Compound & Symmetry & System & Method & Remark & Result & observed \\
\hline
TiCu4TeSe3 & R3m & temperature: 300 & Boltzmann equation in PET-MAD, on a structure that the potential relaxed and DFT didn't & - & coherence fraction κC/κL at 300 K (MLIP, BTE) 7.30 %; 4ph share of the total scattering rate of heat-carrying phonons at 300 K (phonon BTE with an ML potential) 20.2 %; thermal-conductivity-weighted median phonon mean free path at 300 K from the BTE with a machine-learning interatomic potential 48.3 nm; MLIP lattice thermal conductivity in the a direction at 300 K from the phonon BTE 1.58 W/(m·K); lattice thermal conductivity along the b axis at 300 K from the Boltzmann transport equation with a machine-learning potential 1.58 W/(m·K); c-axis lattice thermal conductivity at 300 K from the Boltzmann transport equation with a machine-learned potential 1.28 W/(m·K) & - \\
Ag6MgY2 & I4/mmm & - & DFT (r2SCAN) & - & spin polarization of the current (negative for minority spin) 0.00 %; smallest principal plasma frequency 4.13 eV; largest principal value of the plasma frequency tensor 5.03 eV; resistivity × mean free path (ρλ) 16.5 10⁻¹⁶ Ω m²; product of bulk resistivity and mean free path along the most favourable axis 15.5 10⁻¹⁶ Ω m²; resistivity–mean free path product along the least favorable axis 18.7 10⁻¹⁶ Ω m² & - \\
Si4BC4P & R3m & - & hybrid DFT (HSE06) & - & HSE06 hole complexity factor 2.7; minimum effective mass of holes over all directions at the HSE06 level 0.47 m_0; min[E_VB1(k) − E_VB2(k)] for the top two valence bands near the VBM (HSE06) 0.03 eV; assured valence-band Fermi surface complexity factor Nv*K* from HSE06 2.7; assured hole density-of-states effective mass (HSE06) 1.37 m_0 & - \\
Be7SiN6 & P-4m2 & (116) surface & DFT (r2SCAN) & - & surface energy γ 2.0 J m⁻² & - \\
GaRbCs2OS2 & P21/c & - & DD-r²SCANH with spin-orbit coupling & - & bandgap difference (lowest direct − fundamental, DD-r2SCANH) 0.10 eV & - \\
ZnSn3O4 & Fm-3m & - & DFT (r2SCAN) & - & calculated Kane energy at the minimum direct band gap 0.00 eV & - \\
orthorhombic indium monosulfide & - & carriers: holes, level: amset-hse06, length: 16, thickness: 5, oxide: 1, gates: 2, supply: 0.7, off: -8 & hybrid DFT (HSE06) & - & subthreshold swing (SS) of the p-channel transistor 69 mV per decade; p-channel DIBL coefficient 49 mV/V; longitudinal hole mobility μp in the channel 94.2 cm2/V·s; Fröhlich scattering rate of holes in the channel 57.3 per ps & - \\
CrPdAgO4 & P4122 & - & r²SCAN+U & - & shear modulus 38 GPa; modulus of elasticity 107 GPa & - \\
Ag2PtH2 & Cmcm & (010) facet & r²SCAN+D4 & - & workfunction 4.6 eV & - \\
SrCaCrP2O8 & P-1 & - & r²SCAN+U & - & volume per atom 13 Å^3/atom & - \\
Th3Sb4 & I-43d & - & hybrid DFT (HSE06) & - & calculated smallest direct band-gap energy Eg,dir 0.62 eV; mass per unit volume 9.44 g cm⁻³; energy above the lowest-energy combination of other phases -100 meV atom⁻¹ & - \\
Gd3GaO6 & Cmc21 & - & hybrid DFT (HSE06) & without scattering by spins & lattice thermal conductivity along the a axis at 300 K from the Boltzmann transport equation with HSE06 4.04 W/(m·K); κL along b at 300 K (BTE, HSE06) 3.16 W/(m·K); lattice thermal conductivity along the c axis at 300 K (BTE, HSE06) 5.23 W/(m·K); average isotopically pure lattice thermal conductivity at 300 K (BTE, HSE06) 4.16 W/(m·K); largest principal value of the lattice thermal conductivity tensor at 300 K (HSE06) 5.23 W/(m·K) & thermal conductivity 3.2 W/(m K) (polycrystal, 98% dense, 295 K, laser flash) \\
AlGaMgO4 & Imma & - & DFT (r2SCAN) & - & volume per atom 10 Å^3/atom & - \\
Th4Pr3N7 & R3 & - & DFT (r2SCAN) & - & E_form -1.7 eV/atom & - \\
SnAlAuTe4 & I-4 & temperature: 600, bands: hse06, carriers: holes, doping: 19 & r²SCAN's bands fitted to HSE06's (with spin-orbit coupling) & - & input bandgap (HSE06+SOC) 0.81 eV & - \\
CoThSb & F-43m & - & DFT (r2SCAN) & - & B0 117 GPa & - \\
BiSm2Te & R-3m & - & DFT (r2SCAN) & - & 300 K resistivity of 8-nm-wide square nanowires calculated with the r²SCAN functional 55.1 μΩ·cm & - \\
GaNi11Ge6O24 & P-3m1 & - & DFT (r2SCAN) & - & E_form -1.5 eV/atom & - \\
HgLa2O4 & P-3m1 & - & DD-r²SCANH with spin-orbit coupling & - & bandgap difference (lowest direct − fundamental, DD-r2SCANH) 0.30 eV & - \\
carbon disulfide & Cmce & (011) facet & r²SCAN+rVV10 & - & surface energy γ 0.1 J m⁻² & - \\
HfZnN2 & Pna21 & - & DFT (r2SCAN) & - & E_form -1.1 eV/atom & - \\
Co3Ni7 & C2/m & (11-2) surface & DFT (r2SCAN) & - & workfunction 5.0 eV & - \\
PdNaCsP2 & Cmcm & (130) facet & r²SCAN+rVV10 & - & surface energy γ 0.4 J m⁻² & - \\
arsenic trisulfide & Pnma & - & HSE06+D3 & - & net magnetization 0.0 Bohr magnetons per atom & - \\
GdCsS2 & P63/mmc & - & r²SCAN+rVV10 & - & volume per atom 29 Å^3/atom & volume 29.35 Å³/atom (293 K, diffraction) \\
MgCu2O4 & P2/c & - & DFT (r2SCAN) & - & mass per unit volume 4.70 g cm⁻³; energy above the lowest-energy combination of other phases 82 meV atom⁻¹; cohesive energy (E_coh) 4.20 eV/atom & - \\
Al2Ga2Au3CuTe8 & P2 & - & r²SCAN's bands fitted to HSE06's (with spin-orbit coupling) & - & input bandgap (HSE06+SOC) 0.76 eV & - \\
Tl2Ca2Pb2Mg3Ge4Se16 & I-42d & - & hybrid DFT (HSE06) & - & volume per atom 27 Å^3/atom & - \\
germanium telluride & Pnma & - & r²SCAN+D4 & - & net magnetization 0.0 Bohr magnetons per atom & - \\
ordered Ga0.25Al0.75N & P-4m2 & - & hybrid DFT (HSE06) & - & E_form -1.2 eV/atom & - \\
Cd2SbAs & Pca21 & temperature: 600, carriers: electrons, doping: 19 & strained cells' stresses (r²SCAN+rVV10) & - & longitudinal elastic constant cl (input to AMSET) 87 GPa & - \\
Nd6Sr21O26 & I4/mmm & - & DFT (r2SCAN) & - & volume per atom 17 Å^3/atom & - \\